Computed values

[optB86b-vdW] W2CoPt (Pmm2): atomic volume = 14 Å³/atom
[WC] MgZnO2 (P3m1), +3.6% [0001] uniaxial strain, lateral dimensions fixed: calculated energy gap = 1.5 eV [experiment: Mg0.5Zn0.5O (alloy): band gap 4.5 eV (film)]
[vdW-DF-C09] wurtzite InSb, starting from the wurtzite structure (remark: doubtful): single-crystal elastic constant C44 = 14.59 GPa, ν_VRH = 0.322, empirically predicted hardness HV = 2.557 GPa, longitudinal wave speed cL in a polycrystal = 3.405 km/s, polycrystalline transverse sound velocity = 1.745 km/s, θD from the mean sound velocity = 177.4 K [experiment: InSb (F-43m): Poisson's ratio 0.298 (isotropic average of measured elastic constants), longitudinal speed of sound 3.7 km/s, transverse speed of sound 1.91 km/s (293 K); InSb (sphalerite, F-43m): Knoop hardness 2.2 GPa (25 g load); InSb (zincblende, F-43m): Debye temperature 200 K (from elastic constants)]
[GFN1-xTB (tight binding)] GaN (R-3m): atomic volume = 14 Å³/atom [experiment: GaN (P63mc): volume 11.52 Å³/atom (diffraction)]
[GGA-PBEsol] KNi2Se2 (I4/mmm): a = 3.879 Å, c = 12.80 Å, ρ = 5.419 g/cm^3, average nearest-neighbor distance ⟨dNN⟩ = 2.542 Å [experiment: a = 3.893, c = 13.316 Å (ThCr2Si2-type tetragonal, 15 K, neutron powder diffraction)]
[PBEsol+D3(BJ)] MgZn6O7 (R3m), +3% biaxial strain parallel to (0001), zero out-of-plane strain: directionally averaged hole effective mass (harmonic mean) = 0.527 mₑ
[PBE+D3(BJ)] In2Ga6TeSe7 (P3m1), +5.4% [1-100]/[0001] shear strain: average nearest-neighbor distance ⟨dNN⟩ = 2.529 Å, shortest center-to-vertex distance in the In coordination polyhedron = 2.623 Å, maximum distance from In to its first-shell neighbors = 2.629 Å
[r²SCAN] In4NPAs2 (Cm): atomic volume = 24 Å³/atom